DFT results

Task: estimate the HSE06@PBE result for Sr$_2$AlNbO$_6$ (strontium aluminum niobate) (P4/mmm) (uniaxial strain ∥ [100]: -0.75%).
Answer: calculated band gap 2.5 eV

Q: What does DFT-PBEsol give for PtNiGeSi (P21)?
A: The calculated band gap is 0.0 eV.

Q: What does PBE+D3(BJ) give for β-quartz silicon(IV) oxide (+2% (11$\bar{2}$0) biaxial strain)?
A: The calculated band gap is 5.5 eV.
In experiments on unstrained SiO2 (quartz, P3121), the band gap is 9.0 eV (approximate).

Q: What does GW (G₀W₀@PBE) give for B-alpha caesium tin iodide?
A: The calculated band gap is 0.8 eV.

Task: estimate the HSE06@PBE result for C$_2$Si (P3m1) (-3.6% (0001) biaxial strain, out-of-plane dimension fixed).
Answer: calculated band gap 1.8 eV

Q: What does PBEsol0 give for MgScAlO$_4$ (R3m) (under an applied pressure of 8 GPa)?
A: The calculated band gap is 7.0 eV.

Q: What does r²SCAN+rVV10 give for Ni$_3$Ru$_4$ (C2/m)?
A: The calculated band gap is 0.0 eV.

Task: estimate the DFT-PBE result for Hg$_3$Zn$_5$S$_8$ (Pm) (uniaxial strain ∥ [010]: +3%).
Answer: calculated band gap 1.2 eV

Task: estimate the HSE03 result for Ba$_2$ZrTiO$_6$ (P4mm) (uniaxial strain ∥ [100]: -1%).
Answer: calculated band gap 3.8 eV
Measurements on unstrained Ba2ZrTiO6 (alloy, Pm-3m) find a band gap of 3.3 eV (diffuse reflectance).

Q: What does DFT-PBEsol give for Mn$_3$Ga (Pm$\bar{3}$n) (uniaxial strain ∥ [111]: +0.5%)?
A: The calculated band gap is 0.0 eV.
Measurements on unstrained Mn3Ga (tetragonal DO22, I4/mmm) find a band gap of 0 eV (a metal, no gap).

Q: What does DFT-HSE06 give for BaSrHf2O6 (Cmmm)?
A: The calculated band gap is 5.1 eV.

Q: What does PBE0 give for kalininite (zinc thiochromite) (uniaxial strain ∥ [001]: -1%)?
A: The calculated band gap is 2.4 eV.

Q: What does HSEsol give for GeSi$_2$O$_6$ (C222)?
A: The calculated band gap is 6.3 eV.

Task: estimate the revPBE+D3(BJ)-ATM result for Ta3VO10 (Pm) (at 5 GPa).
Answer: calculated band gap 1.6 eV

Task: estimate the HSE06@PBE result for La$_2$O$_3$ (lanthanum(III) oxide) (Pbcn).
Answer: calculated band gap 5.7 eV
In experiments on La2O3 (P-3m1), the band gap is 5.5 eV.

Q: What does DFT-PBE give for Ca2PbZrO6 (Fm-3m) (on the lattice of Sr2PbZrO6)?
A: The calculated band gap is 2.8 eV.

Q: What does PBE0 give for HfGeTiSiO$_8$ (I$\bar{4}$m2) (under an applied pressure of 10 GPa)?
A: The calculated band gap is 4.0 eV.

Q: What does GW (G₀W₀@PBE) give for InGaP$_2$ (P3m1)?
A: The calculated band gap is 1.4 eV.
In experiments on InGaP2 (phase not stated), the band gap is 1.8 eV.

Q: What does GW (G₀W₀@PBE) give for Ga4Te2SeS (P3m1) (+2.4% biaxial strain in the (0001) plane, other dimensions held) (remark: doubtful: the step to a band edge, which was taken from another method's bands, may not hold here)?
A: The calculated band gap is 0.0 eV.

Q: What does r²SCANh give for 4H-zinc(II) sulfide (P6$_3$mc) (+1.5% (0001) biaxial strain, out-of-plane dimension fixed)?
A: The calculated band gap is 3.4 eV.
Experiment gives unstrained ZnS (4H, P63mc) a band gap of 3.85 eV.

Q: What does DFT-PBEsol give for a 2D sheet of MoTeSe (remark: doubtful: the gap is so narrow that the bands may be crossed or inverted)?
A: The calculated band gap is 0.1 eV.

Q: What does DFT-r2SCAN give for NbTi (Cmmm) (on the lattice of NbMn)?
A: The calculated band gap is 0.0 eV.

Q: What does HSE06@PBE give for Ga5Al3N8 (Cm)?
A: The calculated band gap is 3.8 eV.

Q: What does HSEsol give for NbP (niobium monophosphide) (I4$_1$md) (remark: doubtful: the step to a band edge, which was taken from another method's bands, may not hold here)?
A: The calculated band gap is 0.0 eV.
Experiment gives it a band gap of 0 eV (a metal, no gap).